crystal & symmetry & case & method & remark & result & measured \\
\hline
HgCu2GeS3Te & #8 & - & GGA-PBEsol & - & formation enthalpy -0.25 eV per atom & - \\
AgAu2Pd4 & #1 & neutral missing Ag atom (next to 2 Ag, 2 Au and 8 Pd), 28-atom cell & r²SCAN & - & avg. 1NN radial relaxation around the defect (+ outward, − inward) -0.044 Å; maximum host-atom displacement 0.070 Å & - \\
Zn4P6N12Se & I-43m & neutral Se-on-P antisite, 46-atom cell & HSE & - & avg. 1NN radial relaxation around the defect (+ outward, − inward) 0.214 Å; maximum host-atom displacement 0.222 Å & - \\
Cu2I3 & #9 & Hg at the Cu position (site 2 of 2), 1 in 12 & r²SCAN & - & a-axis lattice constant 7.325 Å; unit-cell edge length b 12.73 Å; unit-cell parameter c 7.243 Å; mean dopant–neighbour distance over the 4 closest atoms 2.827 Å; change in average atomic volume 2.886 % & - \\
Zn2Ag2Ba & #139 & - & SCAN+rVV10 & - & electronic density of states near the Fermi level (within about 0.4 eV) 0.456 states/eV per atom & - \\
Ga7P2As2Sb3 & #8 & Se at the Sb position (site 1 of 3), 1 in 9 & r²SCAN & - & a-axis lattice constant 7.115 Å; unit-cell edge length b 4.113 Å; unit-cell parameter c 23.56 Å; mean dopant–neighbour distance over the 4 closest atoms 2.568 Å; change in average atomic volume -0.343 % & - \\
Al3Cu2Co(11-20) slab & #156 & 5.4 Å film & PET-OMat-S (machine-learned potential) & - & surface energy 1.41 J m-2 & - \\
ZnPtRhTi(100) slab & #119 & 4.0 Å film & PET-OMat-S (machine-learned potential) & - & surface energy 1.86 J m-2 & - \\
CaP2 & #11 & - & MACE-MPA-0 (machine-learned potential) & - & compression modulus 52 GPa & - \\
SrCaHfBiO6 & Cm & - & optPBE-vdW & - & calculated VBM–CBM gap 0.00 eV & - \\
Ga3InCu(010) slab & #11 & 7.8 Å film & HSE & - & electronic density of states near the Fermi level (within about 0.2 eV) 0.312 states/eV per atom & - \\
NbZr6C7 & #166 & neutral missing Zr atom (site 2 of 3), 42-atom cell & r²SCAN & doubtful: the cell's symmetry or starting geometry may have kept it from a lower structure & electronic density of states near the Fermi level (within about 0.4 eV) 0.205 states/eV per atom & - \\
BaCa2P2 & P-3m1 & - & r²SCAN & - & V/N 31.0 Å³ per atom & - \\
CaZnOS & P63mc & (11-20) surface, 3.7 Å film & r2SCAN+D3(BJ)-ATM & - & calculated lowest direct bandgap 3.617 eV & bulk CaZnOS (P63mc): band gap = 3.7 eV (experimental value quoted from Sambrook et al. 2007) \\
HfTaS2Se2 & P-3m1 & - & r2SCAN+D3(BJ) & - & electronic density of states near the Fermi level (within about 0.4 eV) 0.322 states/eV per atom & - \\
Cr23C6 & Fm-3m & B substituting for C, 1 in 6 & r²SCAN & - & a-axis lattice constant 10.51 Å; mean dopant–neighbour distance over the 8 closest atoms 2.128 Å; change in average atomic volume 0.685 % & - \\